We ran PBE+D3(BJ) on a freestanding sheet of WSSe in R3m, rhombohedral (1 layer) (remark: doubtful) and found that its mean electron effective mass is 0.69 m_e.
When a (110) slab of gray tin (tin) (11.8 Å film, hydrogen-capped) is calculated with LDA, the calculated smallest direct gap is 0.348 eV. Measurements on bulk Sn (Fd-3m) find a band gap of 0 eV (at an unstated temperature).